[PET-OMAD-S (machine-learned potential)] Ge₄SeTe₃ [Cm], -2.4% biaxial strain parallel to (001): average volume per atom = 24.6 Å³ per atom
[MACE-MPA-0 (machine-learned potential)] SnGe5Pb2 [Pmm2], -0.75% uniaxial strain along [001]: average volume per atom = 29.0 Å³ per atom
[DFT-r2SCAN] CaAu₂GeS₂Se₂ [P2₁2₁2]: average volume per atom = 24.9 Å³ per atom
[PET-OMat-S (machine-learned potential)] Pt₂NiRu₃ [R3m]: average volume per atom = 16.6 Å³ per atom
[DFT-r2SCAN] MgV₅O₁₂ [C2]: average volume per atom = 13.3 Å³ per atom
[DFT-PBEsol] AuAl8 [I4/mmm], -1.5% biaxial strain in the (100) plane: average volume per atom = 15.9 Å³ per atom
[DFT-PBEsol] Ge [R3̄m]: average volume per atom = 19.0 Å³ per atom [experiment: Ge (Fd-3m): volume 22.64 Å³/atom (298 K, diffraction)]
[MACE-MPA-0 (machine-learned potential)] Cu₂ZnSiS₄ [Pmn2₁]: average volume per atom = 18.5 Å³ per atom [experiment: volume 18.26 Å³/atom (296 K, diffraction)]